Computed values

[vdW-DF] CoSbO4 (Imma), (110) surface, 6.3 Å film: surface energy σ = 0.94 J/m2
[GGA-PBEsol] alpha-Al2O3(0001) surface (R-3c, No. 167), 6.5-Å-thick slab: calculated band gap = 5.11 eV [measured: bulk Al2O3 (α (sapphire), R-3c): band gap 8.8 eV]
[GGA-PBE] GeSe2 (I-42d): heat of formation = -0.26 eV atom⁻¹ [measured: GeSe2 (phase not stated): formation enthalpy -93.2 kJ/mol, or -0.32198 eV/atom (298.15 K)]
[GGA-PBEsol] ordered Sn0.25Ge0.25Si0.5O2 (P1, No. 1): electron effective mass m* = 0.68 m0
[PET-OMat-S (machine-learned potential)] CoFeNiPd (P31m, No. 157): heat of formation = 0.03 eV atom⁻¹
[LDA] BaSn5(11-20) surface (P6/mmm, No. 191), 10.7-Å-thick slab (remark: doubtful: it includes the strain energy of another functional's geometry): surface energy σ = 0.57 J/m2
[SevenNet-l3i5 (machine-learned potential)] millerite (NiS) (R3m), neutral Ni interstitial, 30-atom cell, Ni-rich: defect formation enthalpy ΔH_f = 0.42 eV
[GGA-PBE] C5Ta2Zr3 (R-3m, No. 166): lattice parameter a = 3.254 Å, lattice parameter c = 40.01 Å, theoretical density = 9.446 g/cm³, average nearest-neighbor distance = 2.284 Å, smallest interatomic separation = 2.256 Å
[PET-OMat-S (machine-learned potential)] Si2CGe (P3m1), (11-20) surface, 8.7 Å film: surface energy σ = 0.75 J/m2
[SCAN] CuPdSn8 (C222, No. 21) (remark: doubtful: it includes the strain energy of another functional's geometry): heat of formation = -0.06 eV atom⁻¹
[SevenNet-0 (machine-learned potential)] Ag6InSn (Pmm2, No. 25), neutral antisite indium on the silver sublattice (site 1 of 4), 32-atom supercell, elemental reference states: defect formation enthalpy ΔH_f = -0.30 eV
[GGA-PBE] zinc-blende GaSb (F-43m), (110) surface, 13.2 Å film: surface energy σ = 0.45 J/m2
[GGA-PBE] In3ScTe4(100) surface (I-42m, No. 121), 8.3-Å-thick slab: VBM depth below vacuum = 5.01 eV
[LDA] S4Se2Sn3 (P-1, No. 2): atomic volume = 22.8 A^3/atom
[GGA-PBEsol] Ge2Si3 (C2/m), (001) surface, 10.6 Å film, hydrogen-capped: VBM depth below vacuum = 4.72 eV
[r²SCAN] Ga2AlP2As (P3m1) (remark: doubtful: it includes the strain energy of another functional's geometry): heat of formation = -0.56 eV atom⁻¹
[r²SCAN] CSi7 (P1, No. 1), neutral antisite carbon on the silicon sublattice (site 7 of 7), biaxially strained by -0.75% in the ordered crystal's own (001) plane, supercell of 32 atoms, carbon-rich (remark: doubtful: it includes the strain energy of another functional's geometry): defect formation enthalpy ΔH_f = 1.42 eV
[GGA-PBEsol] C54 Ge2Ti(001) surface, 8.7-Å-thick slab: average nearest-neighbor distance = 2.608 Å, geometric slab thickness excluding atomic radii = 6.754 Å, smallest interatomic separation = 2.564 Å
[HSE06@PBE] Ag2Cl6Re (R-3, No. 148), 2D slab, 1L nanosheet: largest local spin magnetic moment μ_spin = 2.165 μB
[r²SCAN] ordered Hf0.5Ti0.5Ge0.5Si1.5(100) surface (C2, No. 5), 8.6-Å-thick slab: work function φ = 4.13 eV
[TPSS] Cl2Mg (Pmma, No. 51), 2D slab, 1L nanosheet: m_h* (harmonic average over directions) = 1.047 m0
[GGA-PBEsol] TiTaSi4 (P2/c): smallest interatomic separation = 2.494 Å
[PBE+D3(BJ)] BiSSb3Se5 (Cm, No. 8): heat of formation = -0.28 eV atom⁻¹
[PET-OMAD-S+D3(BJ) (machine-learned potential)] wurtzite MgTe (P6_3mc, No. 186): heat of formation = -0.76 eV atom⁻¹ [measured: formation enthalpy -208 kJ/mol (powder, tabulated experimental enthalpy)]
[GGA-PBEsol] ordered Rb0.5K0.5Al0.25Ga0.75H4 (Fmmm, No. 69): electron effective mass m* = 0.57 m0
[revPBE+D3(BJ)] 2H-Au(0001) surface, 7.3-Å-thick slab: work function φ = 5.12 eV [measured: Au (Fm-3m): work function 5.1 eV (photoelectric)]
[GGA-PBEsol] Al4C5Zr2 (R-3m, No. 166): lattice parameter a = 3.331 Å, lattice parameter c = 40.83 Å
[GGA-PBEsol] Al4CuIr (R-3m, No. 166), substitutional silver on the iridium site, 1/4 substitution (remark: doubtful: it includes the strain energy of another functional's geometry): substitution energy E_sub = 1.93 eV
[r²SCAN] CSi(100) surface (Ama2, No. 40), 8.6-Å-thick slab (remark: doubtful: it includes the strain energy of another functional's geometry): surface energy σ = 0.27 J/m2 [measured: CSi (phase not stated): mean surface energy 2.8 J/m² (ceramic)]
[GGA-PBE] B3InP2Sb2 (R3m, No. 160), substitutional tin on the indium site, 1/4 substitution: substitution energy E_sub = 0.66 eV
[r²SCAN] ordered ZnS0.25Se0.75(11-20) surface (R3m, No. 160), 9.8-Å-thick slab: calculated minimum direct band gap = 2.500 eV
[r²SCAN] HfSnO4 (C2/m), (100) surface, 15.8 Å film: VBM depth below vacuum = 6.20 eV